vdW-DF3-opt2 run on Pd₂AuCuSn₄ (space group P-31m) finished: DOS within ~0.4 eV of EF = 0.388 states/eV per atom
PBE+U run on RbVSiO4 (space group Pna21) finished: magnetic moment per atom = 0.29 μB/atom
WC run on Pd₂MnGa (space group Fm-3m), at a pressure of 20 GPa finished: magnetic moment per atom = 1.01 μB/atom
r2SCAN run on La₂Sb (space group I4/mmm), +2.4% (001) biaxial strain finished: DOS within ~0.2 eV of EF = 1.306 states/eV per atom, energy difference ΔE with respect to the unstrained lattice = 11.42 meV/atom, avg. in-plane stress (+ = tension) = 2.165 GPa
LDA run on Co₂AgCuAl₆ (space group P3m1), at a pressure of 3 GPa finished: DOS within ~0.2 eV of EF = 0.352 states/eV per atom
PBEsol run on W₂Pd₃Pt₃ (space group C222) finished: atomic volume = 14.7 Å³/atom
r2SCAN+D3(BJ) run on C₅H₄N₂O₂ (space group P2₁/m), at a pressure of 1 GPa finished: atomic volume = 9.0 Å³/atom [lab value: C5H4N2O2 (P21/m) at ambient pressure: volume = 10.17 Å³/atom (293 K, diffraction)]
LDA run on Y2Ir6Al3B (space group P-6m2) finished: DOS within ~0.4 eV of EF = 0.486 states/eV per atom
HISS run on LaI₃ (lanthanum iodide), free-standing 2D crystal finished: computed band gap = 3.31 eV
PBEsol run on BaCaRh₂O₈ (space group C2) finished: DOS within ~0.4 eV of EF = 0.621 states/eV per atom, spin polarization ratio near the Fermi energy = 28.95 %, largest atomic spin magnetic moment = 0.543 μ_B
HSE06+D3 run on C8H20AuF6N4P (space group C2/m), at 2 GPa finished: atomic volume = 8.4 Å³/atom [lab value: C8H20AuF6N4P (C2/m) at ambient pressure: volume = 9.40 Å³/atom (90 K, diffraction)]
PET-MAD-S 1.6 (machine-learned potential) run on ZrNbMo₂Si₂ (space group Pmn2₁) (remark: without LO-TO splitting) finished: highest phonon wavenumber at q = 0 (without LO–TO splitting) = 391 cm⁻¹
r2SCAN run on Ba₃CaW₂O₆F₈ (space group P1) finished: atomic volume = 15.0 Å³/atom
vdW-DF-cx run on Ta3Ti2W3 (space group Immm), +1.6% uniaxial strain along [001], other dimensions held finished: DOS within ~0.2 eV of EF = 1.077 states/eV per atom
r2SCAN run on Ca2LaRuO6 (space group P-1) finished: density = 4.963 g cm⁻³, average distance from each atom to its closest neighbor = 2.075 angstrom, cell parameter a = 5.626 angstrom, lattice parameter b = 5.784 angstrom, lattice constant c = 5.798 angstrom, avg. NN distance at the Ca site (12 neighbors) = 2.919 angstrom
PBEsol run on Tl₂Li₂SeTe (space group P4mm) finished: electron effective mass = 0.22 m0
HISS+SOC run on WB₄ (tungsten tetraboride) (space group Immm), [100], [010] shear strain component = +3.38% finished: DOS within ~0.2 eV of EF = 0.054 states/eV per atom, energy difference ΔE with respect to the unstrained lattice = 9.664 meV/atom, shear stress component = 11.12 GPa
DD-r2SCANH run on C₆H₂Br₂N₂O (space group P2₁2₁2₁) finished: computed smallest direct gap = 4.062 eV
r2SCAN+rVV10 run on InSbSe (space group Cm) finished: atomic volume = 33.6 Å³/atom
PBEsol run on PdTa₂O₆ (space group P4₂/mnm) finished: atomic volume = 11.9 Å³/atom
PBEsol run on CuAl2-type iron distannide, -1.6% (001) biaxial strain finished: DOS within ~0.2 eV of EF = 0.543 states/eV per atom, spin polarization ratio near the Fermi energy = -34.56 %, largest atomic spin magnetic moment = 1.488 μ_B, MCA energy (positive for easy-axis anisotropy) = -0.247 meV/atom, MAE density (easy axis if positive) = -2.232 MJ/m³, atomic orbital magnetic moment (most magnetic element) = 0.037 μ_B [lab value: unstrained FeSn2 (C16 (CuAl2 type), I4/mcm): ordered moment = 1.64 μB (for Fe, 5 K)]
HSE06 run on Fe₃Rh₂PdNi₆ (space group Pmm2) finished: computed band gap = 0.00 eV
PBEsol+DMFT run on TiWO5 (space group C2/c) finished: largest local d moment surviving at long times in the paramagnet = 0.041 μ_B, largest equal-time local magnetic moment of any d shell = 1.200 μ_B
vdW-DF-cx run on PdTl₂F₅ (space group P4/mmm) finished: DOS within ~0.2 eV of EF = 0.067 states/eV per atom
LDA run on HfFe5 (space group F-43m), +2% biaxial strain in the (001) plane, other dimensions held finished: magnetic moment per atom = 1.59 μB/atom
PBEsol run on RhPtNiGa (space group F-43m) finished: atomic volume = 13.1 Å³/atom
HSE06 run on MgZn₃Se₄ (space group Cm), Cm chemical order, 46% hetero-pairs finished: energy per atom referenced to the Cm-ordered phase with 42% unlike pairs = -1.089 meV/atom
PET-OMat-S (machine-learned potential) run on CaPt₂ZnGe (space group P4/nmm) finished: C44 = 35.01 GPa, Voigt-Reuss-Hill Poisson ratio ν_VRH = 0.387, isotropic aggregate VP = 3.672 km/s, polycrystalline transverse sound velocity = 1.579 km/s, θD from the mean sound velocity = 199.5 K
SevenNet-l3i5 (machine-learned potential) run on CsInSnF₆ (space group P312) (remark: without LO-TO splitting) finished: highest phonon wavenumber at q = 0 (without LO–TO splitting) = 506 cm⁻¹
EV93 run on CdHgZn₂S₄ (space group I-42m) finished: hole eff. mass (directional harmonic avg.) = 0.386 m0
EAM (force field) run on TiTa (space group Pmmn) finished: atomic volume = 17.9 Å³/atom
HSE06 run on Mg₂ZnHgSe₄ (space group Cm), +2% [100] uniaxial strain finished: computed smallest direct gap = 1.898 eV, energy difference ΔE with respect to the unstrained lattice = 2.152 meV/atom, uniaxial stress (+ tensile, − compressive) = 1.332 GPa